DFT results

Calculations on tetragonal IrO6RuTe (#102) with r2SCAN+rVV10 yield a formation enthalpy of -1.0 eV per atom. Calculations on MgSn5N4 (P-3m1) with r2SCAN+rVV10 yield a formation enthalpy of -0.2 eV per atom. Calculations on orthorhombic CoPd5Te4 (#23) with DFT-r2SCAN yield a density of 9.50 g cm⁻³, an energy relative to competing phases of 66 meV/atom, an atomization energy per atom of 3.71 eV per atom and a N(EF) of 0.44 per eV per atom. With DFT-r2SCAN, we obtain for trigonal NaNi3O12Te2 (#147) a volume of 11 A^3/atom. Calculations on tetragonal Co4Pt3Rh (#123) with DFT-r2SCAN yield a largest site-resolved magnetic moment of 2.23 μ_B, a magnetisation μ0M of 1.15 T, an abs((N_↑ − N_↓)/(N_↑ + N_↓)) at EF of 58 % and an energy of the lowest non-ferromagnetic order relative to the ferromagnetic state of 57 meV per magnetic atom. With r2SCAN+rVV10, we obtain for monoclinic Fe2S5SbSc (#12) a largest site-resolved magnetic moment of 3.17 μ_B, a magnetisation μ0M of 0.00 T and an energy of the lowest non-ferromagnetic order relative to the ferromagnetic state of -139 meV per magnetic atom. With G0W0 from HSE06, we obtain for trigonal Cl2HgYb (#164) (start: HSE06) a minimum direct G0W0 band gap (HSE06 starting point) of 2.72 eV and an Eg^dir − Eg (HSE06+G0W0) of 0.00 eV. Calculations on B2 PtSc (#221) with DFT-r2SCAN yield a formation enthalpy of -1.3 eV per atom. In the lab, PtSc (Pm-3m) shows a formation enthalpy of -209.6 kJ/mol. With r2SCAN+U, we obtain for orthorhombic F2O4V3 (#31) a volume of 11 A^3/atom. Calculations on SrAl3B (Pmmm) with DFT-r2SCAN yield a volume of 20 A^3/atom. With DFT-r2SCAN, we obtain for hexagonal O5RuSr (#181) a volume of 17 A^3/atom. With r2SCAN+U, we obtain for triclinic Ni3O5V (#2) a formation enthalpy of -1.6 eV per atom. Calculations on tetragonal Cs2HSb (#107) with r2SCAN+rVV10, harmonic yield a lowest zone-center optical phonon frequency from r2SCAN (imaginary modes shown as negative) of 52 cm-1, a highest zone-centre mode frequency from r²SCAN, neglecting LO–TO splitting of 1760 cm-1, a lowest phonon frequency at cell-doubling wave vectors from r2SCAN (negative values denote imaginary modes) of 19 cm-1, a frequency of the most unstable phonon mode from r2SCAN (negative, or 0 if all modes are stable) of 0 cm-1, a maximum phonon wavenumber at the r2SCAN level of 1772 cm-1 and a ⟨ωph⟩ (r2SCAN) of 235 cm-1. Calculations on orthorhombic B3H11Li2 (#31) with DFT-r2SCAN yield a formation enthalpy of -0.3 eV per atom. With r2SCAN+U, we obtain for hexagonal AuCo3O6 (#194) a net magnetic moment μ of 0.0 μB/atom. With DFT-r2SCAN, we obtain for CaMgFeTe3 (P21/m) a formation enthalpy of -0.9 eV per atom. With DFT-r2SCAN, we obtain for the (0001) facet of rhombohedral BaCs3K7Sb4 (#160) (remark: perhaps lowered by a distortion) a surface energy per unit area of 0.2 J/m2. With DFT-HSE06, we obtain for orthorhombic AuLaO3 (#62) a formation enthalpy of -1.8 eV per atom. With DFT-r2SCAN, we obtain for NbMnSb (F-43m) a net magnetic moment μ of 0.3 μB/atom. Calculations on tetragonal O20Tc3Ti7 (#109) with DFT-HSE06 yield a HSE06 mean altermagnetic band splitting of 0.125 eV. Calculations on the (13-41) facet of rhombohedral O6RuSr4 (#167) with DFT-r2SCAN (remark: may be polar) yield a surface energy per unit area of 1.1 J/m2. With DFT-r2SCAN, we obtain for tetragonal AlCo4Fe3 (#127) a largest site-resolved magnetic moment of 3.06 μ_B, a magnetisation μ0M of 1.91 T, an abs((N_↑ − N_↓)/(N_↑ + N_↓)) at EF of 79 % and an energy of the lowest non-ferromagnetic order relative to the ferromagnetic state of 199 meV per magnetic atom. With DFT-r2SCAN, we obtain for the (10-11) facet of rhombohedral C19Ti12W16 (#160) a surface energy per unit area of 2.9 J/m2. With r2SCAN+U, we obtain for orthorhombic F3Mn (#19) a density of 3.71 g cm⁻³ and an energy relative to competing phases of 77 meV/atom. When F3Mn (triclinic, distorted rhombohedral, P-1) is measured, the density is 3.66 g/cm³ (powder, X-ray diffraction). Calculations on monoclinic O6Pd2Ti (#10) with r2SCANh yield a net magnetic moment μ of 0.0 μB/atom. With PET-OMat, harmonic, on a structure that the potential relaxed and DFT didn't, we obtain for triclinic AuGd2PdSe5 (#2) a lowest zone-center optical phonon frequency (MLIP, imaginary shown as negative) of 6 cm-1, a highest zone-centre mode wavenumber from an ML force field neglecting LO/TO splitting of 254 cm-1, a lowest vibrational wavenumber among modes that double the unit cell (machine-learned force field, negative when imaginary) of 3 cm-1, a largest imaginary phonon frequency from a machine-learning potential (given as negative, 0 if none) of 0 cm-1, a highest phonon frequency from a machine-learned interatomic potential of 254 cm-1 and a MLIP-predicted mean phonon wavenumber of 125 cm-1. Calculations on monoclinic Ga2S5Si (#4) with r2SCAN+rVV10 yield a net magnetic moment μ of 0.0 μB/atom. Calculations on orthorhombic Fe3Ge (#59) with DFT-r2SCAN yield a formation enthalpy of 0.0 eV per atom. With DFT-HSE06, we obtain for CuGeO3 (Pnma) a HSE06 mean altermagnetic band splitting of 0.019 eV. Calculations on orthorhombic PtY (#63) (compare: structure) with DFT (LDA) yield a LDA equilibrium volume of 20.91 A^3/atom and a LDA-calculated formation enthalpy ΔHf at 0 K of -1.252 eV per atom. In the lab, PtY (Pnma) shows a formation enthalpy of -208 kJ/mol (powder, direct synthesis calorimetry at 1473 K). With r2SCAN+DMFT at 600 K with a fixed double counting, we obtain for orthorhombic Fe13Pt3 (#38) a minimum of the magnetic-ion character at the VBM and at the CBM (DMFT, 0 if gapless or if the gap is set by a wide band) of 0.00 % and an average long-lived magnetic moment of the Fe atoms from DMFT of 2.12 μ_B. With DFT-r2SCAN, we obtain for tetragonal Co2InTi2 (#127) a density of 7.41 g cm⁻³, an energy relative to competing phases of 95 meV/atom, an atomization energy per atom of 4.50 eV per atom and a N(EF) of 0.89 per eV per atom.